First-principles data

| Crystal | Symmetry | System | Theory | Remark | Result | measured |
|---|---|---|---|---|---|---|
| NiPS | P213 | - | r2SCAN meta-GGA | the magnetic order is undecided | site magnetic moment (max.) 0.45 μ_B; saturation magnetisation μ_0M_s 0.15 T; magnitude of the spin polarization at the Fermi level 45 %; energetic preference for ferromagnetism over the lowest-lying alternative ordering 2 meV per magnetic atom | - |
| lead monoxide | Pbcm | - | HSE06 hybrid DFT | - | theoretical smallest valence-to-conduction band separation at the same k-point 3.62 eV; theoretical band gap including spin-orbit coupling 3.09 eV; calculated density 8.52 g/cc; energy above the lowest-energy combination of other phases 19 meV atom⁻¹ | band gap 2.7 eV (β-PbO massicot, orthorhombic), density 9.6 g/cm³ (β, orthorhombic (massicot)); PbO (P4/nmm): smallest direct gap 2.84 eV (300 K, optical absorption) |
| NiAs-type nickel antimonide | - | - | the RPA on formation and cohesion (on PBE's orbitals) | - | E_f (RPA) -0.29 eV/atom; E_coh (RPA) 3.63 eV/atom | formation enthalpy -20 kcal/mol (298 K) |
| La3AlCl3 | Pm-3m | - | linear response in PBEsol | - | electron-phonon coupling constant λ 0.14 | - |
| NaPb6Sn | P4/mmm | - | linear response in PBEsol | - | electron-phonon coupling constant λ 0.93 | - |
| K2LiAs | Cmcm | - | r2SCAN+rVV10 | - | net spin moment 0.00 Bohr magnetons per atom | - |
| Ba2MnZnSb2F2 | P-4m2 | - | r2SCAN meta-GGA | - | separation ΔE between the top valence band and the next lower band at the hole band edge 0.34 eV; closest approach in energy of the next band to the lowest conduction band in the vicinity of the CBM 0.20 eV; minimum splitting between the top two valence bands near the VBM 0.00 eV | - |
| ScInF6 | R-3 | - | r2SCAN meta-GGA | - | net spin moment 0.00 Bohr magnetons per atom | - |
| PdZrSe2S2 | P-3m1 | - | r2SCAN+rVV10 | - | mean atomic volume 22.3 A^3/atom | - |
| NaIn(CO3)2 | R-3 | - | HSE06 hybrid DFT | - | heat of formation -1.65 eV/atom | - |
| potassium hexafluorotitanate(IV) | P-3m1 | - | r2SCAN+rVV10 | - | mean atomic volume 14.0 A^3/atom | volume 14.63 Å³/atom (diffraction) |
| CdInAlTe4 | I-4 | - | r2SCAN meta-GGA | - | electronic part of the relative permittivity at the r²SCAN level 7.90 | - |
| Ni3Si7P10 | C222 | - | r2SCAN meta-GGA | - | heat of formation -0.28 eV/atom | - |
| Ca2RhH6 | Fm-3m | - | r2SCAN+rVV10 | - | heat of formation -0.66 eV/atom | - |
| Zn2GeSiAs4 | P2221 | - | r2SCAN+rVV10 | - | heat of formation -0.24 eV/atom | - |
| SrRhIr | Imma | - | r2SCAN meta-GGA | - | net spin moment 0.00 Bohr magnetons per atom | - |
| KCuS | Cmcm | - | r2SCAN meta-GGA | - | mean atomic volume 25.0 A^3/atom | - |
| Cs2KLuF6 | Fm-3m | gap: HSE06, wavelength: 589, thickness: 500 | an independent-particle absorption spectrum (r2SCAN, shifted to HSE06's gap) | on HSE06's gap | optical absorption coefficient α at 589 nm 0.00 per μm; photovoltaic efficiency limit for an absorber thickness of 500 nm 0.0 %; n(589 nm) 1.47; birefringence at 589 nm 0.000; Abbe number 102.5 | - |
| LaBi2Te2I5 | Pm | - | HSE06+D3 | - | heat of formation -0.89 eV/atom | - |
| PaSc3Cd4 | Im-3m | - | r2SCAN meta-GGA | - | electron velocity at the Fermi level 3.34 10⁵ m/s | - |
| Cs2NbO3F | Cm | - | r2SCAN meta-GGA | - | calculated density 5.38 g/cc; energy above the lowest-energy combination of other phases 24 meV atom⁻¹; cohesion energy 5.20 eV/atom | - |
| Nd2Ti2O7 | I-42d | - | r2SCAN, of the electrons alone, at long wavelengths | - | refractive index 2.330; birefringence 0.010 | - |
| Ni3Be2Si4 | P-3m1 | compare: mixture | BEEF-vdW against the same mixture | - | ΔE vs. competing-phase mixture (BEEF-vdW) 67 meV atom⁻¹ | - |
| rhombohedral cesium lead trifluoride | - | - | HSE06 hybrid DFT | - | εs 15.6 | - |